compound & symmetry & case & expt. & functional & remark & result \\
\hline
anti-La2O3-type Mg3N2 & - & biaxial ε_∥ = +3%, (11-20) plane & unstrained Mg3N2 (Ia-3): band gap 2.8 eV & r2SCANh & - & calculated smallest direct gap 2.702 eV \\
CS2 & P4_2/mnm & 2 GPa & - & HSE06+D3 & - & calculated smallest direct gap 3.521 eV \\
O10Sr4Zr3 & I4/mmm & - & - & M05-2X & - & calculated smallest direct gap 8.521 eV \\
Cs6OSe2 & P-3m1 & 0.5 GPa & - & mTASK & - & calculated smallest direct gap 4.841 eV \\
Pb4SSe2Te & I-42m & - & - & SCAN0 & - & calculated smallest direct gap 1.736 eV \\
Cu2CaSiTe4 & I-42m & - & - & WC & - & calculated smallest direct gap 1.123 eV \\
NS2 & P4_2nm & - & - & r2SCANh & - & calculated smallest direct gap 2.314 eV \\
C8H8Br4 & P2_1/c & 1.5 GPa & - & r2SCAN+D3(BJ) & - & calculated smallest direct gap 3.573 eV \\
Ca4N2BrI & R-3m & - & - & r²SCAN & - & calculated smallest direct gap 2.790 eV \\
BiGeI6K & P312 & - & - & B1WC & - & calculated smallest direct gap 3.207 eV \\
Ag2LiSbSe4 & I-42m & - & - & HSEsol & - & calculated smallest direct gap 1.029 eV; directionally averaged hole effective mass (harmonic mean) 0.327 m_0 \\
K4Ta3NbO12 & Im-3m & -2% biaxial strain in the (111) plane & - & r2SCAN-L & - & calculated smallest direct gap 2.171 eV \\
As2S2Se & R3m & - & - & vdW-DF & - & calculated smallest direct gap 0.799 eV \\
InGaB2As4 & Cm & at 2.5 GPa & - & r2SCANh & - & calculated smallest direct gap 0.962 eV; median ħω of optical transitions 4.973 eV \\
BeHg3S4 & P-43m & - & - & PBEsol & - & calculated smallest direct gap 0.577 eV \\
Cd5HgS3TeSe2 & Cm & -2.4% biaxial strain in the (001) plane & - & PBEsol & doubtful: the gap is so narrow that the bands may be crossed or inverted & calculated smallest direct gap 0.067 eV \\
CuS3SnY & P2_1/m & - & - & HSE06 & - & calculated smallest direct gap 2.329 eV \\
CH4N2Se & P21/c & on the lattice of CH4N2S & - & HSE06+D3 & - & calculated smallest direct gap 4.931 eV \\
NaSe4Ti & P2_1/c & biaxial ε_∥ = +2%, (010) plane & - & LDA & - & calculated smallest direct gap 0.821 eV \\
AgF3Li2 & P-3m1 & 1.5 GPa & - & r2SCANh & - & calculated smallest direct gap 3.862 eV; median ħω of optical transitions 11.97 eV \\
In5GaP4Sb2 & Pmm2 & -0.8% biaxial strain in the (010) plane & - & r²SCAN & - & calculated smallest direct gap 0.197 eV \\
phenanthrene (C14H10) & - & 6 GPa & - & optB88-vdW & - & calculated smallest direct gap 2.147 eV \\
3R-MoSe2 & - & +2% axial strain along [0001] at fixed cross-section & unstrained MoSe2 (2H, P63/mmc): smallest direct gap 1.6 eV & vdW-DF-cx & - & calculated smallest direct gap 1.581 eV \\
Cd4Mg4S7Se & P3m1 & fixed Mg4Zn4S7Se cell & - & HSE06 & - & calculated smallest direct gap 3.155 eV; directionally averaged hole effective mass (harmonic mean) 0.624 m_0 \\